Simulation summary

Within optB86b-vdW, Sc2MgCSb (P4/mmm, tetragonal) is found to have a volume of 18 Å³/atom. Within TM, mercuric fluoride (HgF2) (Pnma, orthorhombic) is found to have a volume of 13 Å³/atom. Measurements on HgF2 (Fm-3m) find a volume of 14.17 Å³/atom (diffraction). Al6Rh4NbTa (I4/mmm, tetragonal) was studied in HSE06 hybrid DFT, where its volume equals 14 Å³/atom. PbSnRh10 (C2/m, monoclinic) (uniaxially strained by -1% along [100]) was studied in HSE06 hybrid DFT, where its volume equals 15 Å³/atom. GaAuSr4 (P4/mmm, tetragonal) was studied in WC, where its volume equals 35 Å³/atom. Al2LuSi2 (P-3m1, trigonal) (-1.6% biaxial strain parallel to (0001)) was studied in DFT (PBEsol), where its volume equals 19 Å³/atom. AuK4Cl3 (Pm-3m, cubic) was studied in PET-MAD-S 1.6 (machine-learned potential), where its volume equals 33 Å³/atom. Within MS2, CaNaSb (F-43m, cubic) is found to have a volume of 33 Å³/atom. Within r2SCAN meta-GGA, RuV (P4/nmm, tetragonal) is found to have a volume of 13 Å³/atom. As measured, RuV (Pm-3m) has a volume of 13.50 Å³/atom (diffraction). Within PET-OMAD-S (machine-learned potential), Sc3As2S (P-3m1, trigonal) (+3.6% biaxial strain parallel to (0001)) is found to have a volume of 20 Å³/atom. Within DFT (PBEsol), InAl2As2P (P3m1) is found to have a volume of 24 Å³/atom. SrGaAlSe4 (P4/nbm) was studied in MS-PBEl, where its volume equals 28 Å³/atom. Within mBEEF, InRbC2O6 (R-3, rhombohedral) is found to have a volume of 14 Å³/atom. Ba2LuSbO6 (Fm-3m) was studied in r²SCAN+D3(BJ), where its volume equals 14 Å³/atom. Within AM05, V3Ge (P4/mmm, tetragonal) is found to have a volume of 13 Å³/atom. Experiment gives V3Ge (Pm-3n) a volume of 13.48 Å³/atom (diffraction). Within DFT-LDA, TlAg2CsCl4 (P2/m, monoclinic) (remark: doubtful: it relaxed to a cell whose proportions differ from the given one's by over 8%) is found to have a volume of 25 Å³/atom. Within DFT-LDA, Hf2ZrAlC4 (Pmmm) is found to have a volume of 12 Å³/atom. Within HSE06 hybrid DFT, Pb2PtCaO6 (Cmmm, orthorhombic) (uniaxially strained by +4.5% along [100]) is found to have a volume of 14 Å³/atom. LaTeO3F (P-1, triclinic) (uniaxially strained by +1% along [100]) was studied in r2SCAN meta-GGA, where its volume equals 20 Å³/atom. BeZn2Te3 (P3m1) was studied in DFT-LDA, where its volume equals 25 Å³/atom. InNaSe2 (P-3m1, trigonal) (-3% biaxial strain parallel to (0001)) was studied in DFT (PBEsol), where its volume equals 23 Å³/atom. As measured, unstrained InNaSe2 (R-3m) has a volume of 23.79 Å³/atom (diffraction). Within r²SCAN+rVV10, BeSe (P-3m1) is found to have a volume of 18 Å³/atom. AlInO3 (R3c, rhombohedral) was studied in DFT (PBEsol), where its volume equals 10 Å³/atom. Al3AgY4 (I4/mmm, tetragonal) was studied in DFT (PBEsol), where its volume equals 23 Å³/atom. GeSiC2 (P-4m2) (at 2 GPa) was studied in r2SCAN meta-GGA, where its volume equals 11 Å³/atom. SnInAg (Ima2, orthorhombic) was studied in PET-OMat-S (machine-learned potential), where its volume equals 24 Å³/atom. In2PdZr (P4/mmm, tetragonal) was studied in rev-vdW-DF2, where its volume equals 20 Å³/atom. Within r2SCAN meta-GGA, YNi2In (R-3m) is found to have a volume of 18 Å³/atom. Within r2SCAN meta-GGA, potassium hexafluoroniobate (KNbF6) (Fm-3m, cubic) is found to have a volume of 23 Å³/atom. Experiment gives KNbF6 (P-4c2) a volume of 16.85 Å³/atom (diffraction). Ca4LaB3O10 (Cm) (at 5 GPa) was studied in DFT (PBEsol), where its volume equals 12 Å³/atom. In the lab, Ca4LaB3O10 (Cm) at ambient pressure shows a volume of 13.01 Å³/atom (diffraction). Within r²SCAN+SOC, WPt5 (P-62m) (+2% uniaxial strain along [1-100]) is found to have a volume of 15 Å³/atom. Within PET-OMAD-S (machine-learned potential), NaLiSrBr4 (Cm) is found to have a volume of 31 Å³/atom.